Calculated properties

Task: estimate the hybrid DFT (HSE06) result for RbAg2TaS4 (space group I-42m, tetragonal).
Answer: calculated band-gap energy 1.6 eV

Q: What does hybrid DFT (HSE06) give for Mg3Ga4S9 (space group P-3m1, trigonal)?
A: The calculated band-gap energy is 2.3 eV.

Experiment gives CaMoO4 (I41/a) a band gap of 3.79 eV (tetragonal scheelite, powder, UV-vis diffuse reflectance).
Task: estimate the hybrid DFT (HSE06) result for scheelite-type CaMoO4 (space group I41/a, tetragonal).
Answer: calculated band-gap energy 4.9 eV

Q: What does hybrid DFT (HSE06) give for HfSeS (space group F-43m, cubic)?
A: The calculated band-gap energy is 1.0 eV.